How well do first-principles methods describe Na2Al2Sb3 (P21/c)?

Volume. Calculations give 27.77 Å³/atom with r2SCAN+rVV10. Experiment gives 28.07 Å³/atom (293 K, diffraction).